Computed values

Compound, Space group, System, Functional, Remark, Mean atomic volume [Å3/atom], experiment
CaZrHf2O7, C2, +2% biaxial strain in the (001) plane, r²SCAN+rVV10, -, 15.5, -
SrCaCo₄Ge₄, Cmmm, -, GGA-PBEsol, -, 16.2, -
YScAlN₃, P3m1, -, PET-OMAD-S (machine-learned potential), -, 11.2, -
Mg₄Se₃O, Pm3̄m, -, PBEsol+D3, -, 18.0, -
TeO3, R-3c, +3% uniaxial strain along [0001], MACE-MPA-0 (machine-learned potential), -, 12.2, unstrained TeO3 (R-3c): volume = 11.27 Å³/atom (diffraction)
CrCu₅, Cmmm, -, GGA-PBEsol, not the ground state, 11.8, -
Ba₂LaTaO₆, C2/m, at 10 gigapascals, GGA-PBEsol, -, 14.8, -
Zr₃Ti₃CuSe₂, P6̄2m, -, GGA-PBEsol, -, 17.0, -